Calculated properties

Compound  Space group  Case  expt.  Functional  Remark  Result
rhombohedral Ga5Al2As3Sb4  R3m  -  -  SOGGA  -  theoretical E_gap 0.00 eV
β-TeO2  -  -4.5% biaxial strain in the (001) plane  unstrained TeO2 (Pbca): optical gap = 3.7 eV (optical absorption)  r²SCAN+D3(BJ)  -  theoretical E_gap 2.42 eV
monoclinic Sr3V2O8  C2  -  -  PET-OMAD-S+D3(BJ) (machine-learned potential)  without LO-TO splitting  ω_max(Γ) 888 cm⁻¹
tetragonal Cs2MnF2Cl4  I4/mmm  -  -  GAM  -  largest local spin magnetic moment μ_spin 3.134 Bohr magnetons; spin-orbit-induced magnetic anisotropy energy (positive for an easy axis) -0.015 meV atom⁻¹; magnetocrystalline anisotropy energy per unit volume (positive values favor an easy axis) -0.092 MJ/m³; orbital magnetic moment μL of the most magnetic species 0.003 Bohr magnetons
cubic NiNb  Pm-3m  -  -  PBEsol  -  V/N 14.1 Å^3/atom
In2GaAs3  C2/m  -2% biaxial strain in the (001) plane  -  HSE06  -  theoretical E_gap 0.00 eV
tetragonal ZrTi7Au2Ag2  I4mm  +0.75% biaxial strain in the (001) plane  -  PBEsol+DMFT  -  long-time d-shell moment in the paramagnet (maximum over sites) 0.101 Bohr magnetons; highest instantaneous on-site magnetic moment of the d electrons 1.678 Bohr magnetons; quasiparticle mass enhancement 1/Z 1.149
tetragonal Sn2STe  P4/mmm  -  -  HSE06  -  theoretical E_gap 0.00 eV
monoclinic ScBi3Ru2O9  C2/m  at 20 GPa  -  r2SCAN  doubtful  shortest Bi–neighbor distance in the first coordination shell 2.337 Å
trigonal Mg2PbCl6  P-31m  -  -  HSE06  -  theoretical Eg^dir 5.273 eV; modulus of rigidity (Hill average) 15.68 GPa; E_VRH 41.23 GPa; second-order elastic constant C11 63.29 GPa; second-order elastic constant C12 29.82 GPa; second-order elastic constant C13 26.84 GPa
cubic TiMnCoGa  F-43m  -1.6% biaxial strain in the (001) plane  -  PBEsol+DMFT  -  long-time d-shell moment in the paramagnet (maximum over sites) 1.175 Bohr magnetons; highest instantaneous on-site magnetic moment of the d electrons 2.124 Bohr magnetons; quasiparticle mass enhancement 1/Z 1.905
Y2S3  Fddd  -1% biaxial strain in the (001) plane  unstrained Y2S3 (P21/m): volume = 23.57 Å³/atom (293 K, diffraction)  CHGNet 0.3.0 (machine-learned potential)  -  V/N 26.2 Å^3/atom
YNi4GaAl2  R-3m  -  -  PBEsol  without LO-TO splitting  ω_max(Γ) 352 cm⁻¹
Sn2PtSe6  C2/m  -  -  rev-vdW-DF2  -  V/N 24.3 Å^3/atom
orthorhombic Ag2SnSe3  Cmc21  -1.5% biaxial strain in the (001) plane  -  PET-OMAD-S (machine-learned potential)  -  V/N 26.5 Å^3/atom
orthorhombic ZrTaW  Imma  -  -  rev-vdW-DF2  -  theoretical E_gap 0.00 eV
cubic YTiBr6  Fm-3m  -  -  SCAN+rVV10  doubtful: it includes the strain energy of another functional's geometry  ΔEf -1.77 eV per atom
trigonal HfNbTe4  P-3m1  -  -  HSE06  -  theoretical E_gap 0.00 eV
monoclinic PtPd2Cu6  C2/m  -  -  HSE06  -  N(E) within ~0.2 eV of EF 0.220 states/eV per atom
rhombohedral LiGaO2  R-3m  -  -  optB88-vdW  -  electron effective mass m* 0.32 m0
monoclinic Co4PtNi3  C2/m  -  -  mBEEF  -  magnetization M 1.25 μB/atom
monoclinic Sr2Au2InGa5  C2  -  -  PBEsol  -  V/N 21.5 Å^3/atom
tetragonal HfS2  P42/nmc  -  -  TASK  -  theoretical Eg^dir 1.872 eV
UH2O4  Cmce  -  -  r2SCAN  doubtful: two programs disagree under PBEsol  shortest U–neighbor distance in the first coordination shell 1.785 Å; longest U–neighbour distance in the first coordination sphere 1.785 Å